Relaxed structures from a DFT study of Cu on Zr's site in ZrO2 (Pca21)

They can include metastable forms and reference structures, such as a clean host or a free molecule. Learned potentials proposed many of the starting structures, and made any amorphous part.

A periodic cell (CuO64Zr31, charge +3), relaxed in DD-RSH-CAM with forces of up to 0.15 eV/Å left:
96
Lattice="10.5722 0 0 5.2861 -10.1442 0 5.2861 0 -10.1948" pbc="T T T"
Cu 10.613 -9.951 -10.169
Zr 16.036 -8.935 -10.158
Zr 10.729 -3.894 -10.172
Zr 16.033 -3.873 -10.169
Zr 8.142 -1.215 -10.163
Zr 18.625 -6.23 -10.096
Zr 13.425 -6.134 -10.116
Zr 13.326 -1.248 -10.106
O 19.988 -10.056 -8.866
O 14.718 -9.993 -8.874
O 17.316 -5.226 -8.876
O 14.662 -4.931 -8.87
O 9.328 -4.831 -8.866
O 6.672 -0.058 -8.938
O 12.058 -0.126 -8.873
O 11.961 -5.278 -8.829
O 16.625 -7.863 -8.432
O 13.835 -7.351 -8.439
O 8.832 -7.315 -8.425
O 6.009 -2.836 -8.385
O 11.299 -2.846 -8.416
O 13.926 -2.249 -8.352
O 8.633 -2.153 -8.346
Zr 13.194 -9.042 -7.559
Zr 18.358 -8.919 -7.61
Zr 15.678 -6.265 -7.571
Zr 13.021 -3.876 -7.558
Zr 7.718 -3.821 -7.612
Zr 10.454 -1.216 -7.583
Zr 10.293 -6.069 -7.499
Zr 5.109 -1.237 -7.537
O 6.497 -0.145 -6.362
O 9.113 -9.978 -6.346
O 14.418 -10.003 -6.309
O 6.416 -5.212 -6.336
O 11.702 -5.17 -6.277
O 14.34 -4.951 -6.323
O 9.071 -4.914 -6.337
O 11.762 -0.132 -6.333
O 12.378 -7.842 -6.062
O 17.739 -7.887 -5.902
O 15.058 -7.352 -5.886
O 9.799 -7.296 -5.867
O 7.17 -2.83 -5.838
O 12.458 -2.811 -5.841
O 4.53 -2.225 -5.816
O 9.834 -2.223 -5.82
Zr 10.74 -8.941 -5.076
Zr 16.027 -8.948 -5.053
Zr 13.334 -6.277 -5.05
Zr 13.374 -1.189 -5.057
Zr 8.073 -6.303 -5.022
Zr 5.436 -3.868 -5.047
Zr 10.735 -3.836 -4.98
Zr 8.08 -1.214 -5.033
O 9.385 -9.967 -3.794
O 14.676 -9.982 -3.759
O 6.747 -5.216 -3.789
O 12.058 -5.218 -3.759
O 9.392 -4.939 -3.779
O 14.679 -4.901 -3.797
O 12.03 -0.164 -3.785
O 6.748 -0.133 -3.799
O 6.104 -7.879 -3.38
O 11.386 -7.878 -3.365
O 8.689 -7.33 -3.294
O 14.011 -7.311 -3.306
O 11.336 -2.856 -3.253
O 6.044 -2.83 -3.289
O 3.387 -2.217 -3.278
O 8.689 -2.243 -3.297
Zr 7.779 -9.001 -2.566
Zr 5.201 -6.217 -2.614
Zr 13.087 -8.94 -2.507
Zr 10.434 -6.266 -2.51
Zr 7.777 -3.877 -2.506
Zr 13.091 -3.89 -2.485
Zr 5.132 -1.182 -2.522
Zr 10.404 -1.22 -2.541
O 1.226 -0.209 -1.261
O 9.108 -9.972 -1.237
O 14.462 -10.048 -1.168
O 6.504 -5.214 -1.242
O 11.761 -5.24 -1.224
O 3.845 -5.002 -1.231
O 9.154 -4.871 -1.232
O 6.487 -0.137 -1.241
O 12.541 -7.887 -0.762
O 7.077 -7.779 -0.779
O 4.799 -7.324 -0.821
O 9.774 -7.31 -0.761
O 1.946 -2.877 -0.698
O 7.192 -2.868 -0.734
O 4.555 -2.235 -0.749
O 9.861 -2.219 -0.717
O 5.875 -7.779 -0.057

A periodic cell (CuO64Zr31, charge +2, net moment 1 μB), relaxed in DD-RSH-CAM:
96
Lattice="10.5722 0 0 5.2861 -10.1442 0 5.2861 0 -10.1948" pbc="T T T"
Zr 15.979 -8.926 -10.158
Zr 15.998 -3.832 -10.182
Zr 18.493 -6.226 -10.069
Zr 13.409 -6.128 -10.14
Zr 10.713 -3.902 -10.15
Zr 8.13 -1.256 -10.14
Cu 11.015 -9.059 -9.841
O 14.681 -9.998 -8.921
O 12.014 -5.217 -8.888
O 17.264 -5.202 -8.858
O 9.348 -4.921 -8.898
O 14.64 -4.866 -8.894
O 6.731 -0.218 -8.889
O 12.007 -0.117 -8.881
O 19.873 -10.111 -8.849
O 16.612 -7.837 -8.476
O 8.712 -7.357 -8.504
O 13.959 -7.291 -8.464
O 6.011 -2.853 -8.392
O 11.318 -2.827 -8.429
O 8.688 -2.228 -8.383
O 13.948 -2.116 -8.381
O 11.33 -7.955 -8.283
Zr 13.07 -8.918 -7.598
Zr 18.321 -8.926 -7.607
Zr 10.409 -6.271 -7.622
Zr 15.671 -6.239 -7.602
Zr 7.765 -3.856 -7.592
Zr 13.018 -3.835 -7.586
Zr 10.422 -1.181 -7.602
Zr 5.179 -1.246 -7.542
O 14.395 -9.995 -6.376
O 9.087 -4.916 -6.354
O 9.1 -9.978 -6.336
O 6.446 -5.207 -6.338
O 11.738 -5.197 -6.344
O 14.369 -4.911 -6.343
O 6.478 -0.133 -6.337
O 11.743 -0.141 -6.295
O 17.742 -7.876 -5.934
O 9.818 -7.29 -5.891
O 15.096 -7.303 -5.894
O 7.153 -2.805 -5.884
O 12.455 -2.814 -5.86
O 9.826 -2.232 -5.856
O 12.496 -7.91 -5.822
O 4.523 -2.223 -5.831
Zr 10.726 -8.925 -5.087
Zr 15.993 -8.92 -5.077
Zr 8.079 -6.254 -5.112
Zr 5.43 -3.864 -5.068
Zr 8.076 -1.166 -5.09
Zr 13.36 -1.183 -5.057
Zr 13.371 -6.26 -5.043
Zr 10.719 -3.861 -5.046
O 9.379 -9.974 -3.806
O 14.665 -9.986 -3.85
O 6.742 -5.225 -3.803
O 12.047 -5.236 -3.775
O 9.382 -4.922 -3.805
O 14.684 -4.904 -3.796
O 6.723 -0.168 -3.801
O 12.033 -0.175 -3.678
O 6.126 -7.87 -3.449
O 8.717 -7.312 -3.404
O 8.662 -2.245 -3.353
O 11.318 -7.891 -3.33
O 14.051 -7.328 -3.28
O 11.314 -2.873 -3.266
O 6.02 -2.842 -3.319
O 3.371 -2.251 -3.312
Zr 7.849 -8.903 -2.636
Zr 5.226 -6.24 -2.62
Zr 13.039 -8.954 -2.549
Zr 10.415 -6.251 -2.544
Zr 7.753 -3.861 -2.532
Zr 13.064 -3.902 -2.494
Zr 5.102 -1.207 -2.537
Zr 10.306 -1.216 -2.547
O 14.245 -10.112 -1.356
O 8.994 -10.016 -1.27
O 6.47 -5.167 -1.266
O 9.113 -4.882 -1.253
O 3.825 -5.204 -1.237
O 11.698 -5.239 -1.222
O 1.175 -0.287 -1.183
O 6.357 -0.128 -1.235
O 7.037 -7.704 -0.962
O 5.6 -7.617 -0.873
O 12.536 -7.893 -0.785
O 9.696 -7.352 -0.837
O 7.169 -2.83 -0.78
O 4.516 -2.304 -0.799
O 9.818 -2.223 -0.764
O 1.944 -2.929 -0.704
Zr 8.004 -1.18 -0.035

A periodic cell (CuO64Zr31, charge +1, net moment 2 μB), relaxed in DD-RSH-CAM with forces of up to 0.23 eV/Å left:
96
Lattice="10.5722 0 0 5.2861 -10.1442 0 5.2861 0 -10.1948" pbc="T T T"
Zr 16.006 -8.937 -10.173
Zr 10.723 -3.883 -10.171
Zr 16.002 -3.837 -10.169
Zr 13.367 -1.177 -10.193
Zr 18.504 -6.201 -10.079
Zr 13.407 -6.13 -10.129
Cu 11.004 -9.122 -9.815
O 20.071 -9.989 -9.001
O 14.715 -9.989 -8.926
O 12.004 -5.222 -8.881
O 17.277 -5.184 -8.86
O 9.361 -4.892 -8.9
O 14.645 -4.896 -8.897
O 12.075 -0.105 -8.916
O 6.806 -0.17 -8.847
O 16.622 -7.845 -8.468
O 8.698 -7.286 -8.471
O 13.939 -7.287 -8.429
O 6.02 -2.825 -8.396
O 11.309 -2.83 -8.438
O 8.664 -2.208 -8.41
O 13.944 -2.197 -8.381
O 11.309 -7.976 -8.296
Zr 18.377 -8.927 -7.659
Zr 13.088 -8.917 -7.566
Zr 10.393 -6.259 -7.61
Zr 15.679 -6.259 -7.593
Zr 7.777 -3.835 -7.589
Zr 13.027 -3.843 -7.593
Zr 5.128 -1.18 -7.632
Zr 10.418 -1.192 -7.632
O 9.111 -9.983 -6.395
O 14.416 -10 -6.369
O 11.764 -0.159 -6.375
O 6.432 -5.212 -6.338
O 11.722 -5.216 -6.328
O 9.077 -4.944 -6.35
O 14.365 -4.916 -6.346
O 6.474 -0.15 -6.34
O 17.759 -7.901 -5.935
O 9.819 -7.31 -5.861
O 15.098 -7.313 -5.883
O 12.457 -2.84 -5.851
O 9.824 -2.251 -5.891
O 4.531 -2.213 -5.857
O 12.491 -7.918 -5.807
O 7.181 -2.836 -5.849
Zr 10.728 -8.954 -5.082
Zr 16.02 -8.963 -5.114
Zr 8.074 -6.292 -5.074
Zr 5.431 -3.851 -5.082
Zr 8.096 -1.183 -5.073
Zr 13.371 -1.195 -5.104
Zr 13.366 -6.253 -5.041
Zr 10.713 -3.866 -5.032
O 14.685 -9.985 -3.854
O 9.353 -9.986 -3.823
O 6.731 -5.224 -3.801
O 12.043 -5.232 -3.771
O 9.383 -4.949 -3.8
O 14.68 -4.899 -3.807
O 6.725 -0.17 -3.806
O 12.017 -0.171 -3.816
O 6.078 -7.896 -3.418
O 8.684 -2.252 -3.355
O 11.291 -7.907 -3.313
O 8.64 -7.326 -3.299
O 14.018 -7.304 -3.268
O 11.307 -2.863 -3.264
O 6.015 -2.838 -3.31
O 3.359 -2.237 -3.32
Zr 7.729 -9.02 -2.585
Zr 5.207 -6.239 -2.629
Zr 13.045 -8.963 -2.549
Zr 10.374 -6.285 -2.527
Zr 13.047 -3.885 -2.505
Zr 7.765 -3.844 -2.534
Zr 5.105 -1.193 -2.539
Zr 10.387 -1.147 -2.482
O 8.936 -0.004 -1.405
O 9.046 -9.98 -1.265
O 6.477 -5.204 -1.261
O 6.368 -0.117 -1.258
O 3.828 -5.169 -1.244
O 11.695 -5.238 -1.221
O 9.108 -4.874 -1.245
O 1.169 -0.148 -1.207
O 12.557 -7.887 -0.772
O 6.897 -7.797 -0.755
O 5.461 -7.619 -0.801
O 9.707 -7.327 -0.769
O 7.178 -2.828 -0.776
O 4.51 -2.283 -0.804
O 1.927 -2.896 -0.731
O 9.836 -2.229 -0.75
Zr 2.798 -1.204 -0.001

A periodic cell (CuO64Zr31, net moment 1 μB), relaxed in DD-RSH-CAM with forces of up to 0.12 eV/Å left:
96
Lattice="10.5722 0 0 5.2861 -10.1442 0 5.2861 0 -10.1948" pbc="T T T"
Zr 16.019 -8.948 -10.164
Zr 10.74 -3.877 -10.171
Zr 16.003 -3.87 -10.169
Zr 8.075 -1.196 -10.187
Zr 13.37 -6.264 -10.147
Zr 18.608 -6.246 -10.109
Cu 11.03 -8.979 -9.93
O 20.075 -9.959 -9.023
O 14.717 -9.99 -8.922
O 12.052 -5.209 -8.886
O 17.327 -5.201 -8.884
O 9.407 -4.908 -8.907
O 14.69 -4.909 -8.893
O 6.797 -0.097 -8.897
O 12.08 -0.124 -8.912
O 16.618 -7.883 -8.426
O 13.969 -7.282 -8.381
O 8.655 -7.242 -8.353
O 6.04 -2.808 -8.425
O 11.323 -2.825 -8.43
O 8.669 -2.206 -8.408
O 13.967 -2.199 -8.403
O 11.314 -7.901 -8.344
Zr 5.132 -1.144 -7.677
Zr 13.085 -8.917 -7.589
Zr 18.377 -8.925 -7.65
Zr 15.705 -6.253 -7.604
Zr 10.412 -6.25 -7.596
Zr 13.065 -3.85 -7.613
Zr 7.778 -3.847 -7.607
Zr 10.432 -1.185 -7.632
O 9.12 -9.973 -6.4
O 14.419 -9.983 -6.376
O 14.384 -4.909 -6.35
O 11.77 -0.151 -6.356
O 6.479 -0.143 -6.367
O 6.454 -5.204 -6.345
O 11.748 -5.209 -6.332
O 9.094 -4.914 -6.346
O 7.201 -7.909 -5.873
O 7.19 -2.833 -5.86
O 12.475 -2.83 -5.857
O 4.546 -2.204 -5.874
O 9.838 -2.231 -5.889
O 12.496 -7.912 -5.828
O 9.841 -7.288 -5.823
O 15.127 -7.291 -5.846
Zr 10.729 -8.961 -5.079
Zr 16.033 -8.953 -5.086
Zr 8.089 -6.273 -5.064
Zr 13.373 -6.248 -5.061
Zr 5.437 -3.838 -5.089
Zr 8.104 -1.184 -5.088
Zr 13.38 -1.176 -5.086
Zr 10.729 -3.856 -5.045
O 14.682 -9.985 -3.857
O 9.391 -10.002 -3.834
O 6.737 -5.229 -3.793
O 12.043 -5.227 -3.787
O 9.393 -4.934 -3.804
O 14.684 -4.906 -3.818
O 6.739 -0.173 -3.823
O 12.031 -0.15 -3.785
O 8.673 -2.265 -3.368
O 6.022 -7.901 -3.325
O 11.288 -7.921 -3.306
O 8.633 -7.304 -3.268
O 13.972 -7.293 -3.275
O 6.012 -2.849 -3.309
O 11.303 -2.85 -3.29
O 3.366 -2.24 -3.326
Zr 13.039 -8.973 -2.558
Zr 5.145 -6.236 -2.599
Zr 7.704 -8.947 -2.471
Zr 10.392 -6.277 -2.522
Zr 7.775 -3.863 -2.53
Zr 13.044 -3.877 -2.513
Zr 5.102 -1.196 -2.538
Zr 10.392 -1.153 -2.495
O 8.934 -0.022 -1.424
O 9.06 -10.019 -1.274
O 3.807 -5.043 -1.261
O 9.074 -4.938 -1.254
O 6.38 -0.126 -1.261
O 6.424 -5.278 -1.231
O 11.72 -5.23 -1.236
O 1.116 -0.138 -1.206
O 12.578 -7.915 -0.757
O 9.844 -7.31 -0.75
O 1.913 -2.859 -0.759
O 7.183 -2.85 -0.781
O 4.523 -2.27 -0.787
O 9.824 -2.269 -0.778
O 7.188 -7.95 -0.656
O 4.645 -7.528 -0.678
Zr 8.101 -1.179 0.001

A periodic cell (CuO64Zr31, charge -1, net moment 2 μB), relaxed in DD-RSH-CAM with forces of up to 0.14 eV/Å left:
96
Lattice="10.5722 0 0 5.2861 -10.1442 0 5.2861 0 -10.1948" pbc="T T T"
Zr 16.004 -8.956 -10.187
Zr 13.356 -6.266 -10.159
Zr 10.731 -3.871 -10.179
Zr 16.03 -3.896 -10.181
Zr 18.697 -6.329 -10.148
Cu 10.905 -8.793 -9.931
O 20.013 -9.897 -9.009
O 14.672 -9.984 -8.923
O 12.043 -5.204 -8.889
O 17.326 -5.225 -8.899
O 9.399 -4.885 -8.888
O 14.681 -4.901 -8.891
O 6.732 -0.064 -8.942
O 12.04 -0.142 -8.932
O 16.595 -7.912 -8.412
O 13.952 -7.283 -8.392
O 6.03 -2.808 -8.428
O 11.314 -2.831 -8.419
O 8.643 -2.198 -8.402
O 13.955 -2.175 -8.395
O 11.308 -7.881 -8.327
O 8.641 -7.24 -8.333
Zr 18.362 -8.947 -7.664
Zr 5.127 -1.128 -7.701
Zr 13.073 -8.939 -7.623
Zr 15.707 -6.257 -7.622
Zr 10.398 -6.215 -7.594
Zr 7.762 -3.862 -7.629
Zr 13.065 -3.852 -7.616
Zr 10.409 -1.188 -7.65
O 9.128 -9.976 -6.403
O 14.412 -9.989 -6.383
O 6.446 -5.216 -6.351
O 11.768 -0.155 -6.392
O 6.478 -0.148 -6.388
O 11.745 -5.198 -6.344
O 9.09 -4.915 -6.345
O 14.386 -4.911 -6.34
O 7.208 -7.922 -5.865
O 15.134 -7.301 -5.857
O 7.198 -2.85 -5.856
O 12.489 -2.836 -5.856
O 4.565 -2.215 -5.874
O 9.853 -2.229 -5.886
O 12.501 -7.919 -5.838
O 9.855 -7.282 -5.817
Zr 10.742 -8.952 -5.087
Zr 16.036 -8.969 -5.102
Zr 8.086 -6.279 -5.056
Zr 13.397 -6.265 -5.051
Zr 5.44 -3.87 -5.063
Zr 8.107 -1.203 -5.092
Zr 13.399 -1.186 -5.101
Zr 10.735 -3.859 -5.046
O 14.697 -10.002 -3.86
O 9.4 -10.008 -3.836
O 6.774 -5.222 -3.8
O 12.057 -5.229 -3.803
O 9.417 -4.946 -3.802
O 14.705 -4.949 -3.781
O 6.755 -0.172 -3.828
O 12.044 -0.146 -3.842
O 8.676 -2.278 -3.373
O 6.013 -7.929 -3.314
O 11.285 -7.932 -3.312
O 8.63 -7.311 -3.267
O 13.949 -7.312 -3.278
O 11.312 -2.858 -3.291
O 6.019 -2.848 -3.304
O 3.374 -2.249 -3.332
Zr 7.704 -8.98 -2.487
Zr 13.049 -8.982 -2.535
Zr 5.123 -6.338 -2.451
Zr 10.4 -6.29 -2.521
Zr 7.779 -3.883 -2.533
Zr 13.061 -3.897 -2.513
Zr 5.109 -1.2 -2.542
Zr 10.41 -1.167 -2.497
O 8.957 -0.031 -1.417
O 9.095 -9.988 -1.271
O 11.739 -5.248 -1.264
O 9.093 -4.935 -1.253
O 1.214 -0.223 -1.292
O 6.399 -0.149 -1.274
O 6.46 -5.238 -1.241
O 3.821 -4.978 -1.237
O 12.473 -7.938 -0.755
O 7.183 -2.843 -0.776
O 9.837 -2.269 -0.761
O 4.526 -2.242 -0.777
O 7.153 -7.947 -0.678
O 4.581 -7.379 -0.658
O 9.812 -7.304 -0.747
O 1.924 -2.882 -0.747
Zr 2.757 -1.169 -0.014
Zr 8.095 -1.181 -0.008

A periodic cell (CuO64Zr31, charge -2, net moment 1 μB), relaxed in DD-RSH-CAM:
96
Lattice="10.5722 0 0 5.2861 -10.1442 0 5.2861 0 -10.1948" pbc="T T T"
Zr 13.347 -6.286 -10.179
Zr 18.7 -6.31 -10.169
Zr 10.721 -3.872 -10.181
Zr 16.03 -3.893 -10.173
Cu 10.808 -8.782 -10.005
O 19.931 -9.935 -8.976
O 14.658 -9.99 -8.934
O 12.035 -5.218 -8.898
O 17.313 -5.232 -8.896
O 9.385 -4.888 -8.905
O 14.676 -4.905 -8.896
O 12.005 -0.164 -8.942
O 6.727 -0.12 -8.922
O 16.589 -7.926 -8.406
O 13.955 -7.293 -8.407
O 6.019 -2.824 -8.415
O 11.307 -2.845 -8.413
O 8.65 -2.212 -8.392
O 13.951 -2.204 -8.4
O 8.646 -7.252 -8.349
O 11.337 -7.877 -8.098
Zr 18.361 -8.965 -7.688
Zr 10.397 -1.187 -7.659
Zr 5.128 -1.119 -7.712
Zr 13.032 -8.94 -7.63
Zr 15.703 -6.261 -7.633
Zr 10.399 -6.237 -7.584
Zr 7.759 -3.87 -7.634
Zr 13.064 -3.869 -7.626
O 9.137 -9.967 -6.396
O 14.421 -9.991 -6.388
O 6.447 -5.218 -6.355
O 14.392 -4.911 -6.351
O 6.482 -0.17 -6.369
O 11.779 -0.16 -6.411
O 11.756 -5.211 -6.338
O 9.089 -4.906 -6.34
O 7.219 -7.924 -5.871
O 15.146 -7.289 -5.86
O 7.207 -2.853 -5.85
O 12.494 -2.842 -5.854
O 4.568 -2.212 -5.871
O 9.861 -2.225 -5.876
O 9.861 -7.257 -5.762
O 12.551 -7.968 -5.725
Zr 16.041 -8.971 -5.118
Zr 10.757 -8.944 -5.089
Zr 8.085 -6.278 -5.055
Zr 5.444 -3.866 -5.073
Zr 10.739 -3.864 -5.052
Zr 8.109 -1.193 -5.098
Zr 13.405 -1.184 -5.107
Zr 13.402 -6.263 -5.048
O 14.698 -9.992 -3.861
O 12.042 -0.131 -3.878
O 9.405 -10.007 -3.838
O 6.783 -5.205 -3.809
O 12.054 -5.229 -3.799
O 9.419 -4.933 -3.801
O 14.706 -4.942 -3.795
O 6.758 -0.174 -3.817
O 8.672 -2.268 -3.369
O 6.009 -7.924 -3.331
O 11.275 -7.947 -3.275
O 8.633 -7.299 -3.266
O 13.941 -7.296 -3.272
O 11.306 -2.853 -3.291
O 6.013 -2.844 -3.305
O 3.369 -2.238 -3.327
Zr 7.707 -8.974 -2.496
Zr 13.053 -8.973 -2.534
Zr 5.115 -6.331 -2.454
Zr 10.399 -6.285 -2.523
Zr 7.777 -3.875 -2.533
Zr 13.057 -3.883 -2.513
Zr 5.116 -1.19 -2.543
Zr 10.412 -1.163 -2.5
O 1.304 -0.314 -1.357
O 8.983 -0.01 -1.404
O 9.125 -9.959 -1.271
O 11.742 -5.252 -1.262
O 6.453 -5.22 -1.253
O 3.82 -4.925 -1.254
O 9.089 -4.933 -1.258
O 6.417 -0.152 -1.276
O 7.184 -2.84 -0.772
O 9.846 -2.262 -0.759
O 4.536 -2.223 -0.774
O 7.165 -7.922 -0.747
O 12.479 -7.949 -0.742
O 4.53 -7.301 -0.718
O 9.83 -7.286 -0.739
O 1.934 -2.907 -0.722
Zr 10.714 -8.957 -0.001
Zr 2.754 -1.157 -0.015
Zr 8.096 -1.176 -0.002

A periodic cell (CuO64Zr31, charge +5), relaxed in DD-RSH-CAM with forces of up to 0.17 eV/Å left:
96
Lattice="10.5722 0 0 5.2861 -10.1442 0 5.2861 0 -10.1948" pbc="T T T"
Cu 10.615 -10.076 -10.179
Zr 16.054 -8.942 -10.166
O 11.054 -7.684 -10.187
Zr 10.73 -3.937 -10.162
Zr 16.048 -3.819 -10.175
Zr 8.176 -1.216 -10.164
Zr 13.545 -6.061 -10.072
Zr 13.307 -1.261 -10.11
Zr 18.487 -6.214 -10.027
O 6.676 -0.036 -8.966
O 19.991 -10.086 -8.892
O 14.734 -9.985 -8.889
O 14.654 -4.891 -8.857
O 9.274 -4.812 -8.861
O 12.06 -0.111 -8.881
O 11.921 -5.351 -8.836
O 17.256 -5.173 -8.843
O 16.679 -7.802 -8.487
O 8.853 -7.317 -8.454
O 13.886 -7.336 -8.431
O 11.281 -2.875 -8.43
O 6.019 -2.797 -8.398
O 13.903 -2.248 -8.347
O 8.634 -2.123 -8.338
Zr 13.213 -9.04 -7.565
Zr 18.361 -8.906 -7.61
Zr 7.718 -3.784 -7.597
Zr 10.461 -1.218 -7.585
Zr 15.688 -6.263 -7.531
Zr 10.262 -6.039 -7.48
Zr 12.998 -3.868 -7.548
Zr 5.11 -1.23 -7.532
O 9.125 -9.966 -6.36
O 6.514 -0.134 -6.379
O 14.436 -9.991 -6.319
O 6.421 -5.196 -6.324
O 11.69 -5.16 -6.266
O 14.328 -4.953 -6.328
O 9.061 -4.888 -6.319
O 11.771 -0.121 -6.347
O 12.379 -7.839 -6.078
O 17.727 -7.876 -5.904
O 9.786 -7.288 -5.877
O 15.067 -7.334 -5.855
O 12.439 -2.808 -5.853
O 7.157 -2.81 -5.831
O 4.519 -2.22 -5.825
O 9.834 -2.214 -5.818
Zr 16.027 -8.95 -5.056
Zr 10.751 -8.933 -5.106
Zr 13.311 -6.279 -5.059
Zr 5.436 -3.848 -5.059
Zr 13.371 -1.196 -5.091
Zr 8.077 -6.294 -5.032
Zr 10.721 -3.829 -4.971
Zr 8.088 -1.201 -5.044
O 9.375 -9.971 -3.82
O 14.666 -9.986 -3.776
O 6.732 -5.218 -3.801
O 9.384 -4.947 -3.77
O 14.663 -4.877 -3.808
O 12.024 -0.184 -3.816
O 6.729 -0.148 -3.813
O 12.054 -5.221 -3.746
O 11.394 -7.874 -3.388
O 6.123 -7.91 -3.319
O 8.699 -7.335 -3.302
O 14.041 -7.321 -3.302
O 6.055 -2.856 -3.274
O 3.388 -2.218 -3.289
O 8.707 -2.25 -3.293
O 11.352 -2.864 -3.234
Zr 7.867 -9.053 -2.661
Zr 5.199 -6.195 -2.717
Zr 10.412 -1.201 -2.568
Zr 13.055 -8.95 -2.534
Zr 10.444 -6.26 -2.513
Zr 7.797 -3.878 -2.521
Zr 13.09 -3.887 -2.487
Zr 5.139 -1.209 -2.534
O 9.128 -9.972 -1.254
O 1.258 -0.165 -1.271
O 14.488 -10.005 -1.179
O 6.539 -5.372 -1.229
O 3.892 -5.18 -1.206
O 11.764 -5.233 -1.201
O 9.206 -4.821 -1.23
O 6.5 -0.17 -1.242
O 12.528 -7.883 -0.793
O 9.714 -7.313 -0.768
O 4.553 -2.287 -0.768
O 4.835 -7.391 -0.727
O 1.963 -2.881 -0.701
O 7.209 -2.949 -0.715
O 9.885 -2.143 -0.702
O 6.879 -7.806 -0.545

A periodic cell (CuO64Zr31, charge +3, net moment 2 μB), relaxed in DD-RSH-CAM with forces of up to 0.26 eV/Å left:
96
Lattice="10.5722 0 0 5.2861 -10.1442 0 5.2861 0 -10.1948" pbc="T T T"
Zr 16.027 -8.93 -10.165
Zr 10.735 -3.909 -10.171
Zr 16.052 -3.842 -10.152
Zr 8.152 -1.205 -10.162
Zr 18.603 -6.232 -10.08
Zr 13.45 -6.121 -10.116
Zr 13.315 -1.216 -10.121
O 14.728 -9.998 -8.881
O 19.943 -10.035 -8.856
O 17.299 -5.206 -8.879
O 14.651 -4.921 -8.871
O 9.318 -4.827 -8.868
O 6.715 -0.062 -8.915
O 12.039 -0.127 -8.886
O 11.949 -5.319 -8.836
O 16.638 -7.852 -8.442
O 8.825 -7.307 -8.417
O 13.856 -7.349 -8.445
O 11.294 -2.871 -8.413
O 6.008 -2.835 -8.354
O 8.64 -2.156 -8.338
O 13.913 -2.24 -8.344
Zr 13.198 -9.051 -7.568
Zr 18.365 -8.934 -7.623
Zr 15.674 -6.269 -7.572
Zr 13.02 -3.874 -7.562
Zr 7.721 -3.813 -7.603
Zr 5.096 -1.214 -7.552
Zr 10.454 -1.223 -7.59
Zr 10.285 -6.063 -7.495
O 6.501 -0.152 -6.352
O 11.773 -0.135 -6.356
O 9.123 -9.969 -6.331
O 14.426 -10.012 -6.325
O 6.419 -5.217 -6.339
O 11.702 -5.166 -6.276
O 9.073 -4.907 -6.332
O 14.341 -4.949 -6.324
O 12.372 -7.841 -6.074
O 7.172 -7.893 -5.891
O 9.797 -7.29 -5.862
O 15.058 -7.35 -5.89
O 7.188 -2.847 -5.812
O 12.461 -2.816 -5.836
O 4.54 -2.221 -5.82
O 9.844 -2.22 -5.808
Zr 10.741 -8.941 -5.082
Zr 16.033 -8.949 -5.074
Zr 13.329 -6.281 -5.056
Zr 5.435 -3.869 -5.057
Zr 13.385 -1.196 -5.066
Zr 8.071 -6.305 -5.025
Zr 10.738 -3.835 -4.972
Zr 8.084 -1.212 -5.032
O 9.38 -9.968 -3.789
O 14.68 -9.982 -3.802
O 6.732 -5.228 -3.795
O 12.059 -5.214 -3.757
O 9.386 -4.935 -3.776
O 14.68 -4.902 -3.799
O 12.027 -0.164 -3.823
O 6.746 -0.133 -3.796
O 6.088 -7.904 -3.35
O 11.366 -7.865 -3.376
O 8.671 -7.314 -3.277
O 14.01 -7.31 -3.319
O 6.043 -2.839 -3.284
O 3.383 -2.218 -3.275
O 8.695 -2.233 -3.264
O 11.329 -2.86 -3.224
Zr 7.793 -9.022 -2.582
Zr 5.198 -6.224 -2.624
Zr 10.42 -1.187 -2.571
Zr 13.081 -8.94 -2.517
Zr 10.434 -6.255 -2.51
Zr 7.771 -3.88 -2.517
Zr 13.095 -3.896 -2.475
Zr 5.136 -1.187 -2.521
O 14.396 -10.026 -1.251
O 1.29 -0.238 -1.32
O 9.127 -9.964 -1.234
O 6.524 -5.231 -1.249
O 11.757 -5.232 -1.216
O 3.852 -5.047 -1.234
O 9.176 -4.809 -1.219
O 6.468 -0.134 -1.241
O 12.517 -7.877 -0.769
O 4.778 -7.328 -0.783
O 9.741 -7.294 -0.767
O 4.564 -2.25 -0.751
O 7.034 -7.842 -0.702
O 1.969 -2.898 -0.671
O 7.222 -2.872 -0.724
O 9.963 -2.043 -0.594
O 5.782 -7.997 -0.096
Cu 5.334 -9.899 -0.024
